PET-OMat-S (machine-learned potential) predicts that La2Pt2SiGe in Imm2 (superlattice with 1/1 periodicity) has an arithmetic mean of the Voigt and Reuss shear moduli of 22.42 GPa, a polycrystalline Young's modulus (Hill) of 62.53 GPa, a highest Γ-point phonon frequency of the simulation cell of 331.1 cm^-1, a VRH Poisson's ratio of 0.394, a longitudinal sound velocity vl (polycrystalline) of 3.720 km s⁻¹ and a polycrystalline transverse sound velocity of 1.553 km s⁻¹. PET-OMat-S+D3(BJ) (machine-learned potential) predicts that CdZn3SeSTe2 in P3m1 (1 + 1 superlattice) has an arithmetic mean of the Voigt and Reuss shear moduli of 16.71 GPa, a polycrystalline Young's modulus (Hill) of 45.17 GPa, a C11 of 71.30 GPa, a C12 of 38.56 GPa, a C13 of 34.79 GPa and a C33 of 101.6 GPa. SevenNet-l3i5 (machine-learned potential) gives Hf3Zr3O2 in P312 (superlattice with 2/2 periodicity) an arithmetic mean of the Voigt and Reuss shear moduli of 46.63 GPa, a polycrystalline Young's modulus (Hill) of 126.0 GPa, a VRH Poisson's ratio of 0.352, a longitudinal sound velocity vl (polycrystalline) of 4.569 km s⁻¹, a polycrystalline transverse sound velocity of 2.185 km s⁻¹ and a ΘD (elastic) of 279.8 K. MACE-MPA-0 (machine-learned potential) predicts that PdPtGeSi in P21 (superlattice with 2/2 periodicity) has an arithmetic mean of the Voigt and Reuss shear moduli of 50.47 GPa and a polycrystalline Young's modulus (Hill) of 135.6 GPa. PET-MAD-S 1.6 (machine-learned potential) predicts that BaSrZn2N2F2 in P21/m (superlattice with 2/2 periodicity) has an arithmetic mean of the Voigt and Reuss shear moduli of 30.08 GPa, a polycrystalline Young's modulus (Hill) of 80.23 GPa, a VRH Poisson's ratio of 0.334, a longitudinal sound velocity vl (polycrystalline) of 4.573 km s⁻¹, a polycrystalline transverse sound velocity of 2.286 km s⁻¹ and a ΘD (elastic) of 308.2 K. r²SCAN gives fluorite-type SrCl2 an arithmetic mean of the Voigt and Reuss shear moduli of 14.99 GPa, a polycrystalline Young's modulus (Hill) of 39.66 GPa, a C11 of 73.29 GPa, a C12 of 19.44 GPa, a C44 of 9.91 GPa and a VRH Poisson's ratio of 0.323. In experiments on it, the shear modulus is 14.34 GPa (fluorite, single crystal, 300 K, isotropic Hill average from single-crystal elastic constants, ultrasonic pulse), the C11 is 70.2 GPa (195 K, ultrasonic pulse echo), the C12 is 16.4 GPa (195 K, ultrasonic pulse echo), the C44 is 9.72 GPa and the Poisson's ratio is 0.292. MACE-MPA-0 (machine-learned potential) gives BaSrTaSnO6 in P4/mmm (2 + 2 superlattice) an arithmetic mean of the Voigt and Reuss shear moduli of 67.93 GPa, a polycrystalline Young's modulus (Hill) of 164.8 GPa, a C11 of 231.9 GPa, a C12 of 51.27 GPa, a C13 of 41.12 GPa and a C33 of 150.4 GPa. PET-OMAD-S+D3(BJ) (machine-learned potential) predicts that LiGaSeS in P2/m (1 + 1 superlattice) has an arithmetic mean of the Voigt and Reuss shear moduli of 31.13 GPa, a polycrystalline Young's modulus (Hill) of 79.82 GPa, a VRH Poisson's ratio of 0.282, a longitudinal sound velocity vl (polycrystalline) of 4.703 km s⁻¹, a polycrystalline transverse sound velocity of 2.591 km s⁻¹ and a ΘD (elastic) of 335.6 K. GGA-PBEsol predicts that Ge has an arithmetic mean of the Voigt and Reuss shear moduli of 47.60 GPa, a polycrystalline Young's modulus (Hill) of 115.7 GPa, a C11 of 113.9 GPa, a C12 of 44.46 GPa and a C44 of 58.78 GPa. In the lab, Ge (Fd-3m) shows a shear modulus of 54.5 GPa (isotropic aggregate from single-crystal data), a Young's modulus of 138 GPa, a C11 of 128.53 GPa (single crystal, 293 K, high purity), a C12 of 48.3 GPa (single crystal, 298 K) and a C44 of 67 GPa (cubic, single crystal, 298 K, adiabatic). MACE-MPA-0 (machine-learned potential) gives MgScAu6 in P-3m1 (superlattice with 2/2 periodicity) an arithmetic mean of the Voigt and Reuss shear moduli of 29.83 GPa, a polycrystalline Young's modulus (Hill) of 82.02 GPa, a VRH Poisson's ratio of 0.375, a longitudinal sound velocity vl (polycrystalline) of 3.228 km s⁻¹, a polycrystalline transverse sound velocity of 1.446 km s⁻¹ and a ΘD (elastic) of 184.6 K. PET-OMat-S (machine-learned potential) gives Hf3Zr3AlSn in R-3 (2 + 2 superlattice) an arithmetic mean of the Voigt and Reuss shear moduli of 44.49 GPa, a polycrystalline Young's modulus (Hill) of 116.0 GPa, a VRH Poisson's ratio of 0.303, a longitudinal sound velocity vl (polycrystalline) of 4.135 km s⁻¹, a polycrystalline transverse sound velocity of 2.197 km s⁻¹ and a ΘD (elastic) of 262.9 K. MACE-MPA-0 (machine-learned potential) gives Ru4Ir2CoNi in Pmmn (superlattice with 2/2 periodicity) an arithmetic mean of the Voigt and Reuss shear moduli of 178.9 GPa and a polycrystalline Young's modulus (Hill) of 450.6 GPa.